crystal  symmetry  theory  remark  result  measured
YCu2  Imma  LAK  -  rigidity modulus μ of the isotropic aggregate 16.8 GPa; polycrystalline Young's modulus E 47.1 GPa; effective isotropic Poisson ratio 0.399; elastic stiffness coefficient c11 117 GPa; elastic stiffness coefficient c12 56.7 GPa; elastic stiffness coefficient c13 82.0 GPa  -
tetragonal potassium hydrogen difluoride  -  r²SCAN+rVV10  the highest polar mode's  Γ-point TO mode frequency 1377 1/cm  -
zinc selenite  Pbca, orthorhombic  SCAN  -  formation enthalpy -1.21 eV atom⁻¹  ZnSeO3 (phase not stated): formation enthalpy = -155.9 kcal/mol, or -1.352 eV/atom (298 K)
parascandolaite (potassium magnesium fluoride)  -  r²SCAN+D3  -  computed minimum direct band gap 8.72 eV  -
thorium monosulfide  Fm-3m, cubic  PBE  -  formation enthalpy -1.84 eV atom⁻¹  formation enthalpy = -100 kcal/mol (298 K)
Mo2N  I41/amd  vdW-DF-cx  -  net spin moment 0.00 μB per atom  -
Ta4AlC3 MAX phase  -  r²SCAN+D4  -  formation enthalpy -0.67 eV atom⁻¹  -
CaI2  P-3m1  r²SCAN, corrected for spin-orbit coupling  -  formation enthalpy -1.85 eV atom⁻¹  formation enthalpy = -533.5 kJ/mol, or -1.843 eV/atom (single crystal, 298 K)
Ce3Ga3Ge2O10S3  P-62c  B3LYP  -  m_spin(Ce) 0.94 μ_B  -
RhSn2  I4/mcm  HSEsol  -  unit-cell edge length a 6.388 angstrom; unit-cell edge length c 5.556 angstrom  a = 6.4, c = 5.64 Å (C16, above 500 C form)
CrP4  C2/c  r²SCAN+D3  -  formation enthalpy -0.35 eV atom⁻¹  -
Mn2Mo3O8  P63mc  revPBE+D3  D3 may have made this false  volume 11.3 Å³/atom  volume = 11.48 Å³/atom (293 K, diffraction)
Bi4Ge3O12  I-43d  BEEF-vdW  -  unit-cell edge length a 10.763 angstrom  a = 10.52 Å
gallium phosphide  -  r²SCANh  -  computed minimum direct band gap 2.92 eV  smallest direct gap = 2.77 eV (298 K, spectroscopic ellipsometry)
ZrTe3O8  Ia-3, cubic  PBEsol  of the electrons alone, at long wavelengths  index of refraction 2.22; optical anisotropy Δn 0.000  -
tetragonal strontium carbide  -  LDA  -  unit-cell edge length a 3.992 angstrom; unit-cell edge length c 6.684 angstrom  a = 4.11, c = 6.68 Å (tetragonal)